First-principles data

- Sn$_4$ZrS$_7$Se$_3$ (P3m1), I-for-Se substitution (I$_{\mathrm{Se}}$) (site 1 of 3), 1/9 substitution: DD-r²SCANH (remark: doubtful) theoretical largest E$_g$ near the Fermi energy 0.928 eV, total spin moment per cell 0.500 μ_B, highest spin magnetic moment among all atomic sites 0.051 μ_B
- HfTiSi2O8 (Pm), S substituting for O (site 8 of 8), 1 in 32: mTASK theoretical largest E$_g$ near the Fermi energy 2.933 eV, theoretical HOMO-LUMO gap 2.933 eV
- ilmenite-type ZnSnO3 (R-3), Cd substituting for Sn, 12.5% Cd: r²SCANh theoretical largest E$_g$ near the Fermi energy 1.892 eV, theoretical HOMO-LUMO gap 1.077 eV, total spin moment per cell 2 μ_B, highest spin magnetic moment among all atomic sites 0.260 μ_B [measured: undoped ZnSnO3 (R-3): band gap = 3.7 eV (powder, optical absorption)]
- α-UH₂O₄: HISS theoretical largest E$_g$ near the Fermi energy 5.029 eV, theoretical HOMO-LUMO gap 5.029 eV
- potassium lanthanum indium chloride KLaIn$_2$Cl$_6$ (R3): HLE17 theoretical largest E$_g$ near the Fermi energy 1.180 eV, theoretical HOMO-LUMO gap 1.180 eV
- W3MoSe5Te3 (P1), neutral Se vacancy (site 2 of 5), 24-atom cell: HSE06 theoretical largest E$_g$ near the Fermi energy 0.902 eV, theoretical HOMO-LUMO gap 0.902 eV
- M-type TaGdO$_4$, La-for-Ta substitution (La$_{\mathrm{Ta}}$), 1/4 substitution: r2SCAN theoretical largest E$_g$ near the Fermi energy 3.079 eV, theoretical HOMO-LUMO gap 1.010 eV
- MgTiTa2O8 (C2): DD-r²SCANH theoretical largest E$_g$ near the Fermi energy 5.113 eV, theoretical HOMO-LUMO gap 5.113 eV
- InGa2AlSb4 (I-42m), neutral In-on-Al antisite, 32-atom cell: LAK theoretical largest E$_g$ near the Fermi energy 0.653 eV, theoretical HOMO-LUMO gap 0.653 eV
- Pb7SSe4Te2 (I4mm): GAM theoretical largest E$_g$ near the Fermi energy 0.490 eV, theoretical HOMO-LUMO gap 0.490 eV
- SiO$_2$ (P2$_1$), Pd-for-Si substitution (Pd$_{\mathrm{Si}}$) (site 2 of 2), 1/16 substitution: HSE06 theoretical largest E$_g$ near the Fermi energy 2.335 eV, theoretical HOMO-LUMO gap 1.948 eV, total spin moment per cell 2 μ_B, highest spin magnetic moment among all atomic sites 0.826 μ_B [measured: undoped SiO2 (phase not stated): band gap = 9.0 eV (300 K)]
- tantalum oxide Ta$_2$O$_5$ (Cmmm), F-for-O substitution (F$_{\mathrm{O}}$) (site 2 of 3), 5% F-doped: B3LYP theoretical largest E$_g$ near the Fermi energy 2.927 eV, theoretical HOMO-LUMO gap 0.000 eV [measured: undoped Ta2O5 (phase not stated): band gap = 4.2 eV (300 K)]
- Ba2InSbO6 (Fm-3m), Ta substituting for Sb, 1 in 4: HSE06 theoretical largest E$_g$ near the Fermi energy 3.365 eV, theoretical HOMO-LUMO gap 3.365 eV
- lanthanum yttrium oxide LaYO$_3$ (P-6m2): DD-RSH-CAM theoretical largest E$_g$ near the Fermi energy 4.817 eV, theoretical HOMO-LUMO gap 4.817 eV
- Pt$_3$VS$_2$Se$_6$, Bi-for-S substitution (Bi$_{\mathrm{S}}$) (next to 3 Pt) in a sheet, 1/6 substitution: HISS (remark: doubtful: the moment doesn't fit the electron count, so bands are partly filled on this k-mesh) theoretical largest E$_g$ near the Fermi energy 0.779 eV, theoretical HOMO-LUMO gap 0.000 eV, total spin moment per cell 2.982 μ_B, highest spin magnetic moment among all atomic sites 1.308 μ_B
- yttrium indium oxide YInO$_3$ (P6$_3$cm), W-for-Y substitution (W$_{\mathrm{Y}}$) (site 2 of 2), 1/6 substitution: DSH theoretical largest E$_g$ near the Fermi energy 2.822 eV, theoretical HOMO-LUMO gap 0.000 eV [measured: undoped YInO3 (P63cm): band gap = 3.8 eV (powder, diffuse reflectance edge)]
- hafnium sulfide HfS$_3$ (P2$_1$/m): HSE06 theoretical largest E$_g$ near the Fermi energy 1.979 eV, theoretical HOMO-LUMO gap 1.979 eV [measured: band gap = 2.45 eV (monoclinic P2_1/m, single crystal, UV-VIS absorption)]
- YLuO3 (R-3): HSE06 theoretical largest E$_g$ near the Fermi energy 6.021 eV, theoretical HOMO-LUMO gap 6.021 eV
- Ca8N4Se (I-4m2), neutral Se interstitial, 26-atom cell: AK13 (remark: doubtful) theoretical largest E$_g$ near the Fermi energy 1.089 eV
- InSbSe3, sheet: HSEsol theoretical largest E$_g$ near the Fermi energy 1.132 eV, theoretical HOMO-LUMO gap 1.132 eV
- ZrKSe$_2$F (P2$_1$/m), I-for-Se substitution (I$_{\mathrm{Se}}$) (5-fold site), 1/16 substitution: HSE06 theoretical largest E$_g$ near the Fermi energy 1.867 eV, theoretical HOMO-LUMO gap 0.000 eV
- hexagonal GaInO$_3$: GW (G₀W₀@r²SCAN) theoretical largest E$_g$ near the Fermi energy 3.288 eV, theoretical HOMO-LUMO gap 3.288 eV [measured: GaInO3 (β-Ga2O3 type, C2/m): band gap = 3.3 eV (approximate)]
- NbAsO$_5$ (P4/n), Ge-for-Nb substitution (Ge$_{\mathrm{Nb}}$), 1/8 substitution: HISS (remark: doubtful: the run may have ended in a false, metastable or unconverged electronic or spin state) theoretical largest E$_g$ near the Fermi energy 3.721 eV, theoretical HOMO-LUMO gap 0.000 eV
- wurtzite CdSe (P63mc), Zn substituting for Cd, 12.5% Zn: DD-RSH-CAM (remark: doubtful: differences from other cells or methods may come from unequal k-meshes, smearings or other settings) theoretical largest E$_g$ near the Fermi energy 2.052 eV, theoretical HOMO-LUMO gap 2.052 eV [measured: undoped CdSe (P63mc): band gap = 1.74 eV (300 K)]